[HSE06@PBE] Pb2SiGeN4 (P3m1), -1% biaxial strain in the (0001) plane: theoretical energy band gap = 1.37 eV
[HSE06+D4] ordered Mg0.125Zn0.875O (Pm), [010] axis strained by +1.6%, remaining dimensions unchanged: theoretical energy band gap = 2.62 eV
[GGA-PBEsol] ordered Si0.5Ge0.5 (P6_3mc), (0001) plane strained biaxially by -1.5%: theoretical energy band gap = 0.21 eV [observed: Si0.5Ge0.5 (alloy, amorphous): optical gap 1.43 eV (film, hydrogenated a-Si,Ge:H, about 50 at.% Ge, magnetron sputtered, Tauc plot)]
[GGA-PBEsol] ordered Mg0.5Zn0.5O (P3m1), (0001) plane strained biaxially by +1%: theoretical energy band gap = 1.69 eV [observed: Mg0.5Zn0.5O (alloy): band gap 4.5 eV (film)]
[HSE06 hybrid DFT] molybdenum sulfide selenide (MoSeS) (P-3m1), (0001) biaxial strain, ε∥ = +3.6%, ε⊥ = 0 (remark: doubtful: the step to a band edge, which was taken from another method's bands, may not hold here): theoretical energy band gap = 0.84 eV [observed: MoSeS (Janus 1H monolayer, P3m1): optical gap 1.75 eV (monolayer, 77 K, photoluminescence)]
[MS2] ordered Sn0.25Ge0.75Te (Cm), (001) biaxial strain, ε∥ = -1.5%, ε⊥ = 0: theoretical energy band gap = 0.30 eV
[r2SCAN meta-GGA] AgAu2Sn (F-43m): theoretical energy band gap = 0.00 eV
[optB88-vdW] BiTaSe4, two-dimensional crystal: theoretical energy band gap = 0.00 eV